First-principles data

[PBE+U, under hydrostatic pressure] MnWO4 (space group P2/c): bulk modulus B = 120 GPa; vs expt.: bulk modulus 131 GPa (single crystal, high-pressure single-crystal diffraction of Macavei and Schulz)
[r2SCAN+rVV10, Reuss's bound at 300 K] KCl: bulk modulus B = 18 GPa; vs expt.: bulk modulus 18.1 GPa (adiabatic)
[RPBE] α-ZrW2O8: bulk modulus B = 75 GPa; vs expt.: bulk modulus 104.3 GPa (0 K, resonant ultrasound)
[PBE+U, Reuss's bound, as under hydrostatic pressure] hedenbergite (CaFeSi2O6): bulk modulus B = 88 GPa; vs expt.: bulk modulus 118 GPa (single crystal, single-crystal X-ray P-V data to 9.97 GPa)